DFT results

B2AsSb (space group R3m) (-3% [0001] uniaxial strain) was studied in LDA, where its hole mass (harmonic mean over directions) equals 0.235 m_e, its energy relative to the unstrained cell equals 13.08 meV/atom and its uniaxial stress, positive in tension equals -9.206 GPa.
Within PBEsol, layered LiCoO2 (space group R-3m) is found to have a shear modulus (Hill average) of 91.94 GPa, a Young's modulus (Hill average) of 231.6 GPa, an elastic constant C11 of 369.5 GPa, an elastic constant C12 of 113.6 GPa, an elastic constant C13 of 75.91 GPa and an elastic constant C33 of 225.5 GPa. When it is measured, the shear modulus is 80 GPa (pulse-echo ultrasound) and the Young's modulus is 191 GPa (nanoindentation).
Within WC, HgAl2C2 (space group P-3m1) is found to have a density of states within about 0.2 eV of the Fermi level of 0.172 states/eV per atom.
Within PET-MAD-S 1.6 (machine-learned potential), rosiaite (PbSb2O6) ((0001) plane strained biaxially by -1%) is found to have a mean lattice thermal conductivity at 300 K of 5.272 W/(m K), a lattice thermal conductivity across the c axis at 300 K of 6.689 W/(m K), a lattice thermal conductivity along the c axis at 300 K of 2.436 W/(m K) and a mean lattice thermal conductivity at 300 K with a single isotope of each element of 5.300 W/(m K).